| crystal | symmetry | system | method | remark | computed band gap [eV] | measured |
|---|---|---|---|---|---|---|
| SrPdNiGa5 (0 1 0) surface | Imm2, no. 44 | 14.2 Å slab | HSE06 | - | 0.00 | - |
| Fe5Ni7 (1 0 0) surface | C2/m, no. 12 | 10.5 Å slab | r2SCAN | - | 0.00 | - |
| Ti2In | I4/mmm | - | HISS | - | 0.00 | - |
| CaCu2GeS4 | I-42m, no. 121 | - | HSE06 | - | 2.53 | - |
| MgAl2GeO6 (1 0 0) surface | C2/c, no. 15 | 7.9 Å slab | HSE06 | - | 4.90 | - |
| SrIrGaO6 (11-20) surface | P312, no. 149 | 7.7 Å slab | r2SCAN | - | 0.00 | - |
| ScAu8Ga2 (1 0 0) surface | P-1, no. 2 | 9.9 Å slab | PBEsol | - | 0.00 | - |
| Mg4PtPdGe2 (11-20) surface | P-6m2, no. 187 | 4.4 Å slab | HSE06 | - | 0.00 | - |
| Cd2SeTe (1 1 0) surface | Pmc21, no. 26 | 11.5 Å slab | HSE12s+SOC | - | 1.89 | - |
| In2Pd4SnSbBi2 | Cm, no. 8 | - | HSE06 | - | 0.00 | - |
| FeCo3Pd2 (10-10) surface | P-3m1, no. 164 | 9.1 Å slab | r2SCAN | - | 0.00 | - |
| FeAsTe (0 1 0) surface | P21/c, no. 14 | 9.1 Å slab | v2-sregTM | doubtful: the gap is so narrow that the bands may be crossed or inverted | 0.14 | - |
| Zr4PtAg | P4/mmm | (110) surface, 9.4 Å film | HSE06 | - | 0.00 | - |
| Ca5Ga2N4 | Cmce | - | r2SCAN+D4+SOC | - | 0.00 | - |
| CsO3Br (11-20) surface | R3m, no. 160 | 12.9 Å slab | HISS+SOC | - | 6.74 | - |
| Y4SeS2 (10-11) surface | R-3m, no. 166 | 16.6 Å slab | r2SCAN+D3(BJ) | - | 0.00 | - |
| KHgTlTe (1 1 0) surface | F-43m, no. 216 | 11.3 Å slab | TASK | doubtful: the cells may differ in a second way, such as a distortion that only some of them made, so their differences needn't come from the stated change | 2.21 | - |
| SrY4In5 | P4/mmm, no. 123 | - | HSE06 | - | 0.00 | - |
| VCoGe | Pnma | - | HSE06 | - | 0.00 | - |
| InAl2NAs2 | - | (11-20) surface slab, ~8 Å thick, indexed on the ordered crystal's axes, outermost As replaced by P | HISS | doubtful: the k-points may have missed a band edge, or a crossing of bands | 2.02 | - |
| TaTi2Sn2Se10 | C2/m, no. 12 | 2D sheet, 2-layer | LDA | - | 0.00 | - |
| UPtSn | P-62m | - | BLYP+SOC | - | 0.00 | - |
| InHBr | C2/m, no. 12 | - | rev-vdW-DF2 | - | 1.83 | - |
| CuClI | C2/m, no. 12 | 2D sheet, 2-layer | rev-vdW-DF2 | - | 0.00 | - |
| layered perovskite Sr2MoO4 | - | - | rSCAN | - | 0.00 | band gap 0 eV (a metal, no gap) |
| HfVAu4 (1 1 0) surface | P4/mmm, no. 123 | 4.9 Å slab | HSE06 | - | 0.00 | - |
| Ta2Al | - | (101) surface slab, thickness ~10 Å, Ga replacing the outermost Al atoms | v2-sregTM | - | 0.00 | - |
| MgSc2Hf | P4/mmm | - | HSE06 | - | 0.00 | - |
| BaYb2NiO5 (1 0 0) surface | Immm, no. 71 | 5.5 Å slab | optPBE-vdW | doubtful: the cells may be in different spin or electronic states, so their differences needn't come from the stated change; 4f levels left out | 0.50 | - |
| Ge2Bi3SbTe8 | Pm | - | HSE06 | - | 0.90 | - |
| SnGe6Se3S2Te2 | Imm2 | - | HSE06 | - | 0.32 | - |
| Tl2MnCl6 | Fm-3m | - | GW (G0W0@r2SCAN) | - | 2.90 | - |